ordered SrHf$_{0.5}$Zr$_{0.5}$O$_{3}$ (I4/m) by MACE-MPA-0 (machine-learned potential) → E$_{form}$ -3.47 eV/atom
β-lithium antimonide by DFT-PBE → calculated direct gap E$_{g}$,dir 2.456 eV [experiment: Li3Sb (Fm-3m): smallest direct gap = 3.1 eV (film, optical)]
InGa2P3 (P3m1), -2% uniaxial strain along [0001] by GW (G₀W₀@PBE) → calculated energy gap 1.76 eV
boron antimonide, sheet by DFT-r2SCAN → lowest zone-center optical phonon frequency (negative if imaginary) 91.41 cm⁻¹
CdZnS2 (Pmc21) by Stillinger-Weber (force field) (remark: without LO-TO splitting) → highest optical phonon frequency at Γ 453 cm⁻¹
AgAlSeS (I212121), -1% biaxial strain in the (001) plane by DFT-PBEsol → volume 22.2 Å3/atom
rutile germania (P4$_{2}$/mnm) by DFT-PBEsol → transverse wave speed c$_{T}$ in a polycrystalline solid 4.683 km s⁻¹, Debye temperature Θ$_{D}$ from the average sound velocity 732.6 K [experiment: transverse speed of sound = 4.9 km/s (rutile, 298 K), Debye temperature = 870 K (tetragonal)]
tantalum iridium telluride, sheet, +1% equibiaxial in-plane strain by PET-OMat-S+D3(BJ) (machine-learned potential) → total energy per atom referenced to zero strain 2.011 meV per atom, mean in-plane 2D stress (positive = tensile) 0.809 N/m
LiHTaNbO6 (R3) by DFT (LDA) (remark: doubtful) → harmonic average of the effective mass of holes over crystal directions 2.012 m₀
Sc3Ga2N5 (R-3m) by MACE-MPA-0 (machine-learned potential) → volume 10.8 Å3/atom
RuWCN (P6$_{3}$mc) by SevenNet-l3i5 (machine-learned potential) → volume 10.4 Å3/atom
Mn$_{3}$Cu$_{2}$TeO$_{8}$ (R$\bar{3}$m) by PBE+U → volume 12.2 Å3/atom
Pb$_{2}$ZrSnO$_{6}$ (P4/mmm) by GW (G₀W₀@PBE) → calculated energy gap 2.90 eV
kalsilite (KAlSiO$_{4}$) (P6$_{3}$), biaxial ε$_{∥}$ = -3%, (11$\bar{2}$0) plane by GLLB-SC (remark: doubtful) → harmonic average of the effective mass of holes over crystal directions 2.388 m₀
Li2ErIn (Fm-3m) by DFT-PBE → spin polarisation of the electronic states near the Fermi level -78.04 %, maximum local spin moment 2.479 μ_B
PdIr$_{3}$GeSi (Pmma) by MACE-MPA-0 (machine-learned potential) → lowest zone-center optical phonon frequency (negative if imaginary) -90.97 cm⁻¹
ordered LiTa$_{0.5}$Nb$_{0.5}$O$_{3}$ (C2), biaxial ε$_{∥}$ = -4.5%, (001) plane by DFT-PBE → longest center-to-vertex distance in the Nb coordination polyhedron 2.010 Å
ordered In$_{0.75}$Ga$_{0.25}$As (Amm2) by MACE-MPA-0 (machine-learned potential) → volume 28.3 Å3/atom
O3-NaVO$_{2}$, (001) biaxial strain, ε$_{∥}$ = +3%, ε$_{⊥}$ = 0 by DFT-r2SCAN (remark: not the ground state) → magnetic moment 0.50 Bohr magnetons per atom
Sc$_{3}$In$_{2}$AlN$_{6}$ (P3m1), (0001) biaxial strain, ε$_{∥}$ = +1.5%, ε$_{⊥}$ = 0 by optB88-vdW → calculated energy gap 0.80 eV
LiAg$_{2}$Cd (Fm$\bar{3}$m) by PBEsol+D3(BJ) (remark: doubtful: it includes the strain energy of another functional's geometry) → E$_{form}$ -0.13 eV/atom
chromium(II) bromide (P4$_{2}$/mnm) by DFT-r2SCAN → maximum local spin moment 3.675 μ_B
BaPbOS (R3m), +2% uniaxial strain along [0001] by MACE-MPA-0 (machine-learned potential) → volume 25.2 Å3/atom
rock-salt magnesium selenide (Fm$\bar{3}$m), ε_[110] = +1.5%, uniaxial by DFT-PBE → total energy per atom referenced to zero strain 1.446 meV per atom, uniaxial stress (+ tensile, − compressive) 1.462 GPa
Ti2NbW3Al10 (P4mm), +3% biaxial strain in the (110) plane by MS2 → near-Fermi-level density of states (DOS, window half-width ≈ 0.4 eV) 0.504 states/eV per atom
ordered Sn$_{0.5}$Si$_{0.125}$Ge$_{0.375}$ (Cm), biaxial ε$_{∥}$ = -1.5%, (001) plane by DFT-PBEsol → volume 27.5 Å3/atom
Ga$_{3}$As$_{2}$Sb (P2/m), using the In$_{3}$As$_{2}$Sb cell parameters by rev-vdW-DF2 → calculated energy gap 0.00 eV
WO3 (Cmcm), +2.4% uniaxial strain along [001] by MACE-MPA-0 (machine-learned potential) → volume 14.7 Å3/atom [experiment: unstrained WO3 (P21/c): volume = 13.22 Å³/atom (diffraction)]
ordered Ga$_{0.5}$Al$_{1.5}$O$_{3}$ (R$\bar{3}$), R$\bar{3}$ ordered phase, 12% dissimilar pairs by DFT-PBE → volume 9.1 Å3/atom
NiO (R-3m), -1.2% uniaxial strain along [0001] by DFT-PBEsol → length of lattice vector a 2.936 Å, length of lattice vector c 7.004 Å, ρ$_{calc}$ 7.114 g/cm³, average nearest-neighbor distance 2.058 Å, distance from nickel to the closest atom in its first coordination shell 2.058 Å, longest center-to-vertex distance in the Ni coordination polyhedron 2.058 Å [experiment: unstrained NiO (NaCl type, rhombohedrally distorted, R-3m): a = 4.18 Å; unstrained NiO (trigonal, R-3m): density = 6.79 g/cm³ (296 K, X-ray density)]
TaAsCl, sheet, +3.2% uniaxial strain along a shortest lattice vector, other dimensions held by DFT-PBEsol (remark: without LO-TO splitting) → highest optical phonon frequency at Γ 306 cm⁻¹
tungsten diselenide (P6$_{3}$/mmc), using the WS$_{2}$ cell parameters by rev-vdW-DF2 → second-order elastic constant C$_{33}$ 169.9 GPa, second-order elastic constant C$_{44}$ 51.14 GPa, isotropic Poisson ratio (VRH) 0.231 [experiment: WSe2 (2H, P63/mmc): C33 = 52.1 GPa (few layers, 300 K, Raman spectroscopy with linear chain analysis), C44 = 18.6 GPa (few layers, 300 K, Raman spectroscopy with linear chain analysis)]